At the HSE03 level, the (0001) surface of AmCl3 (space group P63/m) (8.2 Å film) (remark: doubtful: it includes the strain energy of another functional's geometry) shows a surface energy of 0.1 J/m2.

According to r2SCAN, As substituting for Se (next to 2 Ag, 3 Ca and 1 Y) in Ca2YAgSe4 (space group P2/m) (1 in 16) has a net spin moment of the cell of 1 μB and a largest spin moment on one atom of 0.274 μB.

According to HSE06, neutral copper at an interstitial site in In3GaP4 (space group I-42m) (32-atom cell) has a computed widest gap near the Fermi level of 1.449 eV and a computed gap between filled and empty levels of 0.000 eV. Measurements on In0.75Ga0.25P (P63mc) find a band gap of 1.6 eV (nanostructure, 10 K, photoluminescence assigned to band-to-band emission).

According to GW (G0W0 from r2SCAN), cubic MgO2 has a computed widest gap near the Fermi level of 7.951 eV and a computed gap between filled and empty levels of 7.951 eV. When MgO2 (Pa-3) is measured, the optical gap is 4.41 eV (nanostructure, UV-Vis absorption).

At the HSE06 level, SrAu4ZnIn (space group I-4m2) shows a density of states within about 0.4 eV of the Fermi level of 0.286 states/eV per atom.

At the PBEsol level, a (100) slab of Cd5SSe4 (space group Immm) (7.9 Å film) shows an ionization energy of 5.1 eV.

According to r2SCAN+rVV10, tin on the calcium site in CaWO4 (space group I4_1/a) (1 in 8) has a computed widest gap near the Fermi level of 2.984 eV and a computed gap between filled and empty levels of 2.984 eV.

At the optB88-vdW level, a (100) slab of HfAuN (space group I4/mmm) (3.9 Å film) (remark: doubtful: it includes the strain energy of another functional's geometry) shows a surface energy of 1.4 J/m2.

According to HSE06, a neutral oxygen vacancy (site 1 of 5) in CoBiAsO5 (space group P-1) (32-atom cell) has a computed widest gap near the Fermi level of 3.485 eV, a computed gap between filled and empty levels of 3.485 eV, a net spin moment of the cell of 12 μB and a largest spin moment on one atom of 2.694 μB.

At the r2SCAN level, Hf3TiNb2CoSb2 (space group Amm2) shows a transverse speed of sound in a polycrystal of 2.686 km/s and an elastic Debye temperature of 333.4 K.

According to r2SCAN, a neutral lead-on-tellurium antisite defect (site 3 of 4) in Pb5SnS2Te4 (space group Pm) (24-atom cell, from the pure elements) has a defect formation energy of 2.5 eV.

At the r2SCAN level, Sn2Si3Ge (space group P2_1) (remark: doubtful: the gap is so narrow that the bands may be crossed or inverted) shows a computed band gap of 0.1 eV.